Compound	Space group	System	Functional	Remark	Result	measured
rhombohedral Sn2LaBi3Pb2O12	R3, #146	-	HSE06	-	calculated band-gap energy 3.15 eV	-
CuRhF6	P-31c	-	HSE06	-	calculated largest spacing between adjacent energy levels near the Fermi level 1.099 eV; calculated HOMO-LUMO gap 1.099 eV; largest local magnetic moment (spin contribution) 1.177 μB	-
rhombohedral La3Pd4	R-3, #148	neutral point defect O_i, calculated in a cell of 28 atoms	r2SCAN	-	maximum host-atom displacement 0.239 Å	-
orthorhombic Ti3S	Cmcm, #63	point defect Cl_S, 1 out of 6	optB86b-vdW	doubtful: it includes the strain energy of another functional's geometry	substitution energy 2.26 eV	-
CaMg2AsSb	P3m1	neutral Mg vacancy (4-fold site), 45-atom cell	optB88-vdW	-	calculated largest spacing between adjacent energy levels near the Fermi level 0.989 eV; calculated HOMO-LUMO gap 0.000 eV	-
trigonal Sc6PtBi2	P31m, #157	neutral point defect Bi_i, calculated in a cell of 27 atoms	r2SCAN	-	maximum host-atom displacement 1.397 Å	-
Pb4CdTe5	C2/m	(100) surface, 11.6 Å film	HISS	-	calculated band-gap energy 0.95 eV	-
monoclinic Ga2S3	-	point defect Na_Ga (site 1 of 2), dopant: Na, 25%	r2SCAN	-	calculated largest spacing between adjacent energy levels near the Fermi level 2.623 eV; calculated HOMO-LUMO gap 2.623 eV	undoped Ga2S3 (monoclinic, Cc): band gap 3.05 eV (single crystal, 300 K, thermoreflectance)
trigonal ordered Hf0.6Zr0.4S1.2Se0.8	P3m1, #156	neutral point defect V_Se (site 3 of 4), calculated in a cell of 45 atoms	rVV10	-	total spin magnetic moment of the cell 1.927 μB; largest local magnetic moment (spin contribution) 0.299 μB	-
(11-20) rhombohedral InSnSb surface	R3m, #160	slab thickness = 8.5 Å	mBEEF	-	WF 4.54 eV	-
(110) monoclinic Nb5V surface	C2/m, #12	slab thickness = 9.2 Å	HSE06	-	N(E) within ~0.2 eV of E_F 1.018 states/eV per atom	-
HP2-SiS2	-	-	r2SCAN	-	a-axis length 7.388 Å; unit cell dimension b 7.524 Å; c 15.08 Å; interaxial angle β in the conventional cell 101.9 deg	-
orthorhombic BaAg5Ga2	Immm, #71	-	PET-OMAD-S (machine-learned potential)	-	V/N 20.5 A^3/atom	-
orthorhombic La2Cu2O5	Pbam, #55	point defect Hf_La, 1 out of 8	PBEsol	-	N(E) within ~0.4 eV of E_F 0.268 states/eV per atom	-
(100) tetragonal SrMgAg surface	P4/nmm, #129	slab thickness = 11.3 Å	TM	-	N(E) within ~0.2 eV of E_F 0.630 states/eV per atom	-
(101) tetragonal V8Au surface	I4/mmm, #139	slab thickness = 11.6 Å	MS0	-	WF 3.72 eV	-
orthorhombic Mo4Cr3	Cmmm, #65	-	r2SCAN	-	N(E) within ~0.4 eV of E_F 0.895 states/eV per atom	-
MgPtGa3	I4mm	-	r2SCAN+rVV10	doubtful: it includes the strain energy of another functional's geometry	ΔE_f -0.44 eV/atom	-
Mg4YPt5	P4/mmm	-	PBEsol	-	N(E) within ~0.2 eV of E_F 0.244 states/eV per atom; C11 118.9 GPa; C12 139.7 GPa; C13 106.9 GPa; C33 217.9 GPa; C44 56.34 GPa	-
tetragonal ordered Sn0.5Ge0.5Si2N4	I-4, #82	neutral point defect Ge_i, calculated in a cell of 28 atoms	GW (G0W0 from r2SCAN)	-	calculated largest spacing between adjacent energy levels near the Fermi level 1.364 eV; calculated HOMO-LUMO gap 1.364 eV	-
(11-20) hexagonal ScTaN2 surface	P6_3/mmc, #194	slab thickness = 6.1 Å	r2SCAN	-	VBM depth below vacuum 3.51 eV	-
MgZn7SeTe7	Pmm2	-	HSE06	-	bulk modulus B 48 GPa	-
monoclinic AlNbO4	-	point defect Sn_Nb, dopant: Sn, 25%	mBJ	-	total spin magnetic moment of the cell 1 μB; largest local magnetic moment (spin contribution) 0.777 μB	-
monoclinic Ni2AlSi2Ge	P2_1, #4	-	SevenNet-l3i5 (machine-learned potential)	-	shear modulus (VRH average) 43.07 GPa; VRH Young's modulus 117.1 GPa; ω_max(Γ) of the simulation cell 371.2 cm-1; mixing energy relative to Ni2AlGe3 and Ni2AlSi3 in the C2221 structure 2.280 meV atom⁻¹; Voigt-Reuss-Hill Poisson ratio ν_VRH 0.360; speed of sound (longitudinal, polycrystalline) 5.973 km s⁻¹	-